1. SrCu<sub>2</sub>GeSb<sub>2</sub> [P-3m1, no. 164], +1% equibiaxial strain in (0001): GGA-PBEsol volume 22 Å³ per atom
2. MgLaNi<sub>2</sub>Sb<sub>2</sub> [P-3m1, no. 164]: MS0 density of states within about 0.2 eV of the Fermi level 0.464 states/eV per atom
3. Mg<sub>5</sub>ZnS<sub>2</sub>Te<sub>4</sub> [P3m1, no. 156]: SOGGA (remark: without LO-TO splitting) top optical phonon 371 cm⁻¹
4. atokite (Pd<sub>3</sub>Sn), (001) in-plane biaxial strain of -3%, no out-of-plane cell relaxation: vdW-DF-C09 energy relative to the unstrained cell 37.05 meV/atom, mean in-plane stress, positive in tension -13.52 GPa
5. FeSi-type chromium monosilicide, +1.5% equibiaxial strain in (110): GGA-PBEsol calculated band gap 0.0 eV [experiment: unstrained CrSi (P213): band gap 0 eV (metallic, no gap)]
6. ordered Sc<sub>0.4</sub>In<sub>0.2</sub>Ga<sub>0.4</sub>N [I4mm, no. 107]: GGA-PBEsol (remark: doubtful: the gap is so narrow that the bands may be inverted) mean electron mass 0.26 electron masses
7. ZrSn2PtS8 [P3m1], +1% uniaxial strain along [1-100]: r2SCAN+rVV10 hole mass (harmonic mean over directions) 2.097 m_e, energy relative to the unstrained cell 0.906 meV/atom, uniaxial stress, positive in tension 1.382 GPa
8. nickel nitride [P6<sub>3</sub>22, no. 182], (10-10) in-plane biaxial strain of +3%, no out-of-plane cell relaxation: HISS density of states within about 0.2 eV of the Fermi level 0.359 states/eV per atom, energy relative to the unstrained cell 23.18 meV/atom, mean in-plane stress, positive in tension 11.81 GPa
9. Ba<sub>5</sub>B<sub>3</sub>O<sub>9</sub>F [Cm, no. 8]: HSE calculated smallest direct gap 5.326 eV [experiment: Ba5B3O9F (orthorhombic, Sr5(BO3)3F type, Pnma): optical gap 5.3 eV (single crystal, 300 K, optical absorption)]
10. Pb<sub>4</sub>H<sub>6</sub>Cl<sub>10</sub>Si<sub>4</sub> [P-1, no. 2], -3.6% axial strain in the [100] direction: r2SCAN+D3(BJ) longest distance from Pb to its first shell of neighbours 1.774 Å, mean transverse strain 0.512 %
11. LaTlS<sub>2</sub> [R-3m, no. 166]: r²SCAN volume 29 Å³ per atom
12. NbV<sub>4</sub>Rh<sub>5</sub> [P4/mmm, no. 123], -1.2% axial strain in the [100] direction: optPBE-vdW density of states within about 0.2 eV of the Fermi level 1.074 states/eV per atom
13. PbCd<sub>3</sub>S<sub>4</sub> [Pm, no. 6]: HSE volume 28 Å³ per atom
14. MgSc<sub>3</sub>O [Cmmm, no. 65]: MACE-MPA-0 (machine-learned potential) energy of formation -1.3 eV per atom
15. Y<sub>2</sub>ScAlO<sub>6</sub> [R-3, no. 148]: DFT-LDA (remark: doubtful: it includes the strain energy of another functional's geometry) energy of formation -3.8 eV per atom
16. calcium indate [R-3m, no. 166]: rev-vdW-DF2 energy of formation -2.1 eV per atom
17. Ti<sub>3</sub>NbAl<sub>12</sub> [Im-3m, no. 229]: GGA-PBEsol volume 15 Å³ per atom
18. MoRuCoAl [Pmmm]: r²SCAN orbital moment of the most magnetic element 0.060 μB, Poisson's ratio (Hill average) 0.302, longitudinal speed of sound in a polycrystal 6.518 km/s, transverse speed of sound in a polycrystal 3.474 km/s, elastic Debye temperature 485.0 K
19. ZrGeO4 [I41/a], +2.25% shear strain between [100] and [001]: HSE (remark: doubtful) hole mass (harmonic mean over directions) 1.378 m_e
20. ZrPtSi [P-62m, no. 189]: SevenNet-l3i5 (machine-learned potential) shear modulus (Hill average) 61.76 GPa, Young's modulus (Hill average) 166.8 GPa, elastic constant C11 267.2 GPa, elastic constant C12 148.0 GPa, elastic constant C13 148.6 GPa, elastic constant C33 244.6 GPa
21. Sb<sub>2</sub>GaP<sub>2</sub>As [Immm, no. 71], at 10 GPa: DFT-LDA calculated band gap 0.0 eV
22. Zr5PtFe4 [P4/mmm], spins alternating (110) planes: GGA-PBEsol density of states within about 0.4 eV of the Fermi level 0.756 states/eV per atom, largest spin moment on one atom 0.000 μB, energy relative to the ferromagnetic start -4.52 meV per Fe atom
23. Ag3PO4 [P-43n], -1.6% uniaxial strain along [001]: HSE volume 14 Å³ per atom [experiment: unstrained Ag3PO4 (P-43n): volume 13.68 Å³/atom (diffraction)]
24. double perovskite LiLa<sub>2</sub>RuO<sub>6</sub>, -2% axial strain in the [100] direction: PBEsol+DMFT largest lasting moment of a d shell in the paramagnet 2.322 μB, largest instantaneous moment of a d shell 2.644 μB